{"formula": "CdSnSe2", "sg": "P-6m2", "xc": "r2SCAN+rVV10", "cell volume per atom [A^3/atom]": 33.9}
{"formula": "S3 Sb4 Se3", "sg": "Pm, monoclinic", "case": "+0.5% uniaxial strain along [010]", "xc": "PET-MAD-S 1.6+D3(BJ) (machine-learned potential)", "cell volume per atom [A^3/atom]": 26.1}
{"formula": "Li3As", "sg": "Fm-3m", "xc": "PBE", "cell volume per atom [A^3/atom]": 14.4, "experiment": "Li3As (P63/mmc): volume 16.27 Å³/atom (diffraction)"}
{"formula": "C3 Ge2 Pb1 Si4", "sg": "P3m1, trigonal", "xc": "PBEsol", "cell volume per atom [A^3/atom]": 14.8}
{"formula": "Al1 Au1", "sg": "Pm-3m, cubic", "xc": "PBE", "cell volume per atom [A^3/atom]": 16.7}
{"formula": "O4 Pb1 Ru1", "sg": "Cmmm, orthorhombic", "xc": "MACE-MPA-0 (machine-learned potential)", "cell volume per atom [A^3/atom]": 13.2}
{"formula": "alpha-MnBi", "xc": "PBEsol", "cell volume per atom [A^3/atom]": 21.7, "experiment": "volume 24.50 Å³/atom (diffraction)"}
{"formula": "Al5 As3 P2", "sg": "R3m, rhombohedral", "case": "+1% biaxial strain in the (0001) plane", "xc": "PBE+D3(BJ)", "cell volume per atom [A^3/atom]": 22.1}
{"formula": "B1 FeO", "xc": "MACE-MPA-0 (machine-learned potential)", "cell volume per atom [A^3/atom]": 11.1, "experiment": "volume 10.12 Å³/atom (298 K, diffraction)"}
{"formula": "Ge1 Si3", "sg": "C2, monoclinic", "xc": "r2SCAN", "cell volume per atom [A^3/atom]": 19.0}
{"formula": "alpha-PbO2-type SnO2", "sg": "Pbcn", "xc": "rigid-ion Morse (force field)", "cell volume per atom [A^3/atom]": 11.8, "experiment": "SnO2 (P42/mnm): volume 11.91 Å³/atom (diffraction)"}
{"formula": "rutile-type FeF2", "case": "+2% uniaxial strain along [100]", "xc": "PBE", "cell volume per atom [A^3/atom]": 12.5, "experiment": "unstrained FeF2 (P42/mnm): volume 12.16 Å³/atom (diffraction)"}